DFT results

We ran PBE on C₂O₆Sn (space group C222) and found that its directional harmonic mean hole mass ⟨1/mh*⟩⁻¹ is 2.507 m_e.

As measured, SiSr (Cmcm) has a density of 3.49 g/cm³ (X-ray) and a = 4.826, b = 11.337, c = 4.052 Å (on the paper's own axes). When CrB-type SiSr (space group Cmcm) is calculated with r²SCAN, the crystal density is 3.469 g/cm^3, the average nearest-neighbor distance is 2.875 Å, the cell length a is 4.829 Å, the b is 11.32 Å, the c lattice constant is 4.054 Å and the mean Si-site bond distance (CN = 9) is 3.117 Å.

When Ga₅N₆Y (space group Cm) is calculated with MACE-MPA-0 (machine-learned potential), the min. optical phonon freq. at Γ (imag. as negative) is 66.29 cm-1.

When FeIr₃Sn₄ (space group R3) (+1.6% equibiaxial strain in (0001)) is calculated with MACE-MPA-0 (machine-learned potential) (remark: not the ground state), the energy difference ΔE with respect to the unstrained lattice is 0.769 meV atom⁻¹ and the mean biaxial stress (tension positive) is 0.466 GPa.

Experiment gives RuS2 (Pa-3) a volume of 14.72 Å³/atom (diffraction). We ran PBEsol on pyrite-type RuS₂ (space group Pa3̄) and found that its mean atomic volume is 14.5 A^3/atom.

When a two-dimensional structure of Ge₂P₂Te is calculated with PBEsol (remark: doubtful), the DOS within ~0.2 eV of EF is 0.362 states/eV per atom.

When ordered Ge₀.₂₅Si₀.₇₅O₂ (space group C2/m) (-0.8% equibiaxial strain in (001)) is calculated with PBEsol, the min. optical phonon freq. at Γ (imag. as negative) is 198.9 cm-1.

We ran PBE+U on AgCrO₅Ta (space group C2/c) and found that its heat of formation is -2.20 eV atom⁻¹.

When Al₂HfTa (space group P3m1) is calculated with PBE, the mean atomic volume is 18.5 A^3/atom.

We ran PBE on ordered Ta₀.₅Nb₀.₅P (space group Imm2) (under uniaxial strain of -0.5% in the [100] direction) (remark: doubtful: the k-mesh, or the interpolation on it, may be too coarse; without LO-TO splitting) and found that its ω_max(Γ) is 393 cm-1.

We ran PBEsol on MoNbO₈V₂ (space group Cmmm) and found that its d_max from V to its first coordination shell is 1.957 Å.

We ran HSE06+D4 on In2GaAlO6 (space group Cm) (+3% biaxial strain in the (001) plane, other dimensions held) and found that its computed min. direct gap is 2.680 eV.

We ran MACE-MPA-0 (machine-learned potential) on WGeSiO6 (space group P2) (remark: without LO-TO splitting) and found that its ω_max(Γ) is 935 cm-1.

When AlCTi₂ MAX phase (space group P6₃/mmc) is calculated with r²SCAN, the mean atomic volume is 13.9 A^3/atom.

When L12 Co₃Ti is calculated with SCAN (remark: doubtful), the net magnetic moment μ is 0.73 μ_B/atom.

When unstrained FeP2 (C18, Pnnm) is measured, the band gap is 0.4 eV. We ran GW (G₀W₀@PBE) on marcasite-type FeP₂ (space group Pnnm) (+4.5% equibiaxial strain in (001)) and found that its computed band gap Eg is 0.26 eV.

When Au₂O₄Zn (space group I4₁/amd) is calculated with r²SCAN (remark: without LO-TO splitting), the ω_max(Γ) is 708 cm-1.

We ran PBEsol on Cu₂GaO₄Sc (space group P3̄m1) (external pressure of 6 GPa) and found that its mean atomic volume is 11.3 A^3/atom.

We ran HSE06+D3(BJ)-ATM on HfZrO4 (space group I-4m2) (+1.5% shear strain between [110] and [001]) and found that its computed min. direct gap is 5.943 eV.

When CoTi (space group Pm3̄m) is calculated with AM05, the DOS within ~0.2 eV of EF is 1.361 states/eV per atom, the mean Fermi speed is 3.179 10⁵ m/s and the largest on-site spin moment is 0.001 μ_B.

We ran PBE on Ge₈Hf₉Ni₅ (space group Immm) and found that its net magnetic moment μ is 0.00 μ_B/atom.

When Ba₂O₆SnZr (space group P4/mmm) is calculated with MACE-MPA-0 (machine-learned potential), the Hill-averaged shear modulus GH is 82.25 GPa, the VRH Young's modulus is 206.5 GPa, the c11 is 259.4 GPa, the c12 is 78.09 GPa, the c13 is 80.84 GPa and the c33 is 267.4 GPa.

We ran PET-OMAD-S (machine-learned potential) on GeSc₂Se₂Te₂ (space group C2) (ordered C2 structure) and found that its highest Γ-point phonon frequency of the simulation cell is 266.5 cm-1 and its relative energy E_rel (reference: Imm2 ordering) is -2.244 meV atom⁻¹.

When La₃N₃O₄Ti₂ (space group I4̄m2) (external pressure of 4 GPa) is calculated with LDA, the directional harmonic mean hole mass ⟨1/mh*⟩⁻¹ is 0.542 m_e.

We ran PET-OMat-S (machine-learned potential) on As₂Ga₄PSb (space group Pm) and found that its Debye temperature ΘD from the average sound velocity is 311.2 K.

When AsP₂ReTaW (space group Cm) is calculated with LDA, the crystal density is 12.92 g/cm^3, the average nearest-neighbor distance is 2.450 Å, the cell length a is 6.482 Å, the b is 6.497 Å, the c lattice constant is 8.552 Å and the angle β between the conventional lattice vectors a and c is 100.9 degrees.

As measured, CaO3Ti (orthorhombic perovskite, Pnma) has a smallest direct gap of 3.5 eV (Gamma-Gamma, approximate). We ran GW (G₀W₀@PBEsol) on cubic perovskite CaO₃Ti and found that its computed min. direct gap is 3.972 eV.

We ran PBE on Li8TiO6 (space group R-3) and found that its directional harmonic mean hole mass ⟨1/mh*⟩⁻¹ is 1.228 m_e.

When Mn₂Sb₂Te₅ (space group P3̄m1) is calculated with HSEsol, the net magnetic moment μ is 1.11 μ_B/atom.

We ran PBEsol on C₅NbTa₂Ti₂ (space group R3m) (under uniaxial strain of -3% in the [11̄00] direction) and found that its cell length a is 3.043 Å, its c lattice constant is 38.27 Å, its crystal density is 9.739 g/cm^3, its average nearest-neighbor distance is 2.159 Å, its shortest C nearest-neighbour distance is 2.131 Å and its d_max from C to its first coordination shell is 2.217 Å.

When a two-dimensional structure of BrCu is calculated with HSE06, the computed band gap Eg is 3.26 eV.

We ran CHGNet 0.3.0 (machine-learned potential) on GePt (space group F4̄3m) (cell parameters taken from SnGe) (remark: without LO-TO splitting) and found that its ω_max(Γ) is 67 cm-1.